Computed values

With MACE-MPA-0 (machine-learned potential), we obtain for CdIn4O8Zn in R3m (+1.6% (0001) biaxial strain, out-of-plane dimension fixed) a strain energy Es of 6.694 meV/atom and a direction-averaged in-plane stress σip (positive for tension) of 4.657 GPa.
With OFR2, we obtain for ordered AuTe0.5S0.5 in Cmc21 (remark: doubtful: it relaxed to a cell whose proportions differ from the given one's by over 8%) a volume per atom of 24.4 Å³ per atom.
With M06-2X, we obtain for zinc-blende indium antimonide a calculated smallest direct gap of 2.704 eV. As measured, InSb (F-43m) has a band gap of 0.17 eV (ZnS type, 298 K).
Calculations on LiNbO3 in P4mm with LAK yield a volume per atom of 13.1 Å³ per atom. Experimentally, LiNbO3 (R3c) has a volume of 10.63 Å³/atom (293 K, diffraction).
With r2SCAN+rVV10, we obtain for TiTaNbMo3 in Cmm2 a volume per atom of 16.3 Å³ per atom.
Calculations on Mg3Pd6Sc2Zr in Immm with HISS yield a density of electronic states g(E) within roughly 0.4 eV on either side of the Fermi level of 0.466 states/eV per atom.
With M05-2X, we obtain for AsCd2O6Y in R3 a calculated smallest direct gap of 7.049 eV.
Calculations on Al2Cu3Ir in Cmmm with r2SCAN yield a ΔHf of -0.31 eV atom⁻¹.